{"formula": "Mo2S2SeTe", "sg": "P3m1, trigonal", "case": "Sb incorporated on the Mo sublattice (site 4 of 4), sublattice concentration 1/12", "xc": "r2SCAN+rVV10", "a [Å]": 3.356, "lattice constant c [Å]": 25.75, "⟨d⟩ from the doped site to its 6 NNs [Å]": 2.627, "lattice volume change on a per-atom basis [%]": 2.514}
{"formula": "antimony selenide (Sb2Se3)", "sg": "Pnma, orthorhombic", "case": "2D form, 1-layer-thick film", "xc": "HSE06@PBE", "ionisation energy [eV]": 5.48, "experiment": "Sb2Se3 (orthorhombic, Pbnm setting, Pnma): ionisation energy = 5.13 eV ((100) face, XPS valence band edge and secondary electron cut-off)"}
{"formula": "CdMgO6Zn4", "sg": "P3m1, trigonal", "xc": "PBE+U", "calculated widest band gap in the vicinity of the Fermi level [eV]": 0.392, "calculated HOMO-LUMO energy gap ΔEHL [eV]": 0.392}
{"formula": "Al2PSb", "sg": "R3m, rhombohedral", "case": "(11-20)-oriented surface, 8.2-Å-thick slab", "xc": "DFT-r2SCAN", "conduction band minimum below the vacuum level [eV]": 4.24}
{"formula": "PtNi2Cu2Al5", "sg": "P3m1", "xc": "DFT (LDA)", "E_form [eV per atom]": -0.52}
{"formula": "Bi2Li3Na3", "sg": "P-6m2, hexagonal", "xc": "DFT-PBE", "calculated HOMO-LUMO energy gap ΔEHL [eV]": 0.132}
{"formula": "GST (Ge2Sb2Te5)", "sg": "Cm, monoclinic", "case": "(010)-oriented surface, 6.1-Å-thick slab", "xc": "DFT-PBE", "calculated smallest direct gap [eV]": 0.772, "experiment": "bulk Ge2Sb2Te5 (hexagonal, P-3m1): optical gap = 0.5 eV"}
{"formula": "CsRb3H4", "sg": "Pm-3m", "case": "Na substituting for Cs, 1 in 4", "xc": "DFT-PBEsol", "substitutional energy [eV]": 0.22}
{"formula": "SnGeS2Se2", "sg": "P2/m", "xc": "PBE+D3(BJ)", "mean interlayer spacing ⟨d⟩ [Å]": 5.827}
{"formula": "AlGaN2", "sg": "P3m1, trigonal", "case": "(11-20)-oriented surface, 6.3-Å-thick slab", "xc": "PBE+D3(BJ)", "ionisation energy [eV]": 5.85}
{"formula": "B2 AuMg", "sg": "Pm-3m, cubic", "case": "(110)-oriented surface, 11.5-Å-thick slab", "xc": "DFT-PBEsol", "density of states N(E) averaged over approximately EF ± 0.2 eV [states/eV per atom]": 0.332}
{"formula": "B20 NiSi", "sg": "P213", "case": "(001) surface, 11.2 Å film", "xc": "optB88-vdW", "density of states N(E) averaged over approximately EF ± 0.2 eV [states/eV per atom]": 0.347}
{"formula": "PtNiCuAl3", "sg": "R3m", "case": "Fe substituting for Ni, 1 in 4", "xc": "optB86b-vdW", "density of states N(E) averaged over approximately EF ± 0.4 eV [states/eV per atom]": 0.550, "spin polarization ratio near the Fermi energy [%]": -17.74, "total spin magnetic moment of the cell [μ_B]": 3.159, "largest local magnetic moment (spin contribution) [μ_B]": 2.791}
{"formula": "Br2Cl3Cs3IRb3", "sg": "Cmm2, orthorhombic", "xc": "DFT-PBE", "remark": "doubtful: it includes the strain energy of another functional's geometry", "excess enthalpy over a mechanical mixture of P4mm CsRbClBr and P4mm CsRbClI [meV atom⁻¹]": 3.774}
{"formula": "CdMg2O4Zn", "sg": "P4mm, tetragonal", "xc": "DFT-PBE", "a [Å]": 3.129, "lattice constant c [Å]": 9.015}
{"formula": "Fe7Ni2W", "sg": "Amm2, orthorhombic", "xc": "PET-OMat-S (machine-learned potential)", "bulk modulus K [GPa]": 171}
{"formula": "Li2TaSbO6", "sg": "R-3", "xc": "DFT-PBE", "bulk modulus K [GPa]": 150}
{"formula": "tetragonal diiron arsenide", "sg": "P4/nmm, tetragonal", "case": "neutral missing Fe atom (9-fold site), supercell of 24 atoms", "xc": "DFT-PBE", "average outward displacement of the defect's nearest neighbors [Å]": -0.028, "maximum host-atom displacement [Å]": 0.096}
{"formula": "Al8Cd2NiPt", "sg": "P2/m, monoclinic", "case": "neutral missing Al atom (next to 3 Cd and 1 Pt), supercell of 24 atoms", "xc": "DFT-PBEsol", "density of states N(E) averaged over approximately EF ± 0.4 eV [states/eV per atom]": 0.370}
{"formula": "NaSSbSe", "sg": "R3m, rhombohedral", "xc": "DFT-PBE", "E_form [eV per atom]": -0.64}
{"formula": "scheelite-type RbTcO4", "sg": "I41/a", "xc": "DFT-PBEsol", "mean atomic volume [Å^3/atom]": 18.5, "experiment": "volume = 18.70 Å³/atom (diffraction)"}
{"formula": "BeZn", "sg": "R-3m", "xc": "MACE-MPA-0 (machine-learned potential)", "alloy formation energy referenced to the P63/mmc phases of beryllium and zinc [meV atom⁻¹]": 95.30}
{"formula": "MoSe4W", "sg": "Pmma, orthorhombic", "case": "2D form, 2-layer", "xc": "revTPSS", "conduction band minimum below the vacuum level [eV]": 3.94}
{"formula": "K3Nb2O9Ta", "sg": "Cmmm, orthorhombic", "xc": "DFT-PBEsol", "a [Å]": 5.637, "cell length b [Å]": 16.91, "lattice constant c [Å]": 3.986, "volumetric mass density [g/cm³]": 5.489, "mean NN distance [Å]": 2.156, "average distance from Nb to its 6 nearest neighbors [Å]": 1.993}